First-principles data

compound; symmetry; functional; theoretical band gap [eV]; experiment
MnCN2 (manganese carbodiimide); R-3m; hybrid DFT (HSE06); 3.33; band gap = 3.4 eV (powder, 295 K, N K-edge X-ray emission and absorption)
Cd4Nb2O9; P-3c1; hybrid DFT (HSE06); 3.87; -
Na3AcOs2Si2O12; Pn-3; hybrid DFT (HSE06); 2.10; -
SiTeSe; C2/m; G0W0 with spin-orbit coupling; 2.12; -